First-principles data

Cd4SSe3 (space group P4/mmm) by rVV10 => ρ_calc 6.393 g/cm^3, average nearest-neighbor distance 2.809 Å, unit cell dimension a 4.040 Å, unit-cell parameter c 11.44 Å, avg. NN distance at the Cd site (3 neighbors) 2.836 Å
Ru (elemental ruthenium) (space group Fm-3m) by GFN1-xTB (tight binding) => elastic Debye temperature θD 482.8 K; vs expt.: Ru (A3, P63/mmc): Debye temperature 580 K
B2 MgY by PBEsol => average volume per atom 26.5 Å³ per atom; vs expt.: volume 27.20 Å³/atom (diffraction)
ordered Ba0.5Sr0.5Ga4 (space group C2/m), -1% uniaxial strain along [100] by PBE => longest Ba–X distance (X = first-shell neighbor) 3.561 Å, average Poisson strain 0.302 %
PbHgSe2 (space group R-3m) by PBEsol => average volume per atom 25.5 Å³ per atom
CoCuAl2 (space group P2/m) by MACE-MPA-0 (machine-learned potential) (remark: without LO-TO splitting) => ω_max(Γ) 345 cm^-1
CdZnSi2O6 (space group R3), +3% biaxial strain in the (0001) plane by PBEsol (remark: doubtful) => directionally averaged hole effective mass (harmonic mean) 3.635 mₑ
ordered Mg0.6Zn0.4O (space group R-3m), -1.5% uniaxial strain along [0001] by PBEsol => average volume per atom 9.4 Å³ per atom
GaS (gallium monosulfide) (space group P-6m2), on the lattice of GaSe by GW (G0W0 from PBE) => calculated minimum direct band gap 1.759 eV; vs expt.: unstrained GaS (P63/mmc): smallest direct gap 2.8 eV (298 K, approximate one-photon absorption edge)
KAgBr2 (space group P-3m1) by PBE+D3(BJ) => lowest Γ-point phonon frequency excluding acoustic modes (imaginary reported as negative) 61.49 cm^-1, orientationally averaged electronic relative permittivity εr,∞ 3.716, zero-frequency electronic refractive index (directional average) 1.928, optical birefringence (extraordinary minus ordinary) -0.082
CsSnI2Br perovskite (space group P4/mmm) by MACE-MPA-0 (machine-learned potential) (remark: without LO-TO splitting) => ω_max(Γ) 51 cm^-1
Ba2TiRuO6 (space group P4/mmm) by PET-OMat-S (machine-learned potential) => average volume per atom 13.2 Å³ per atom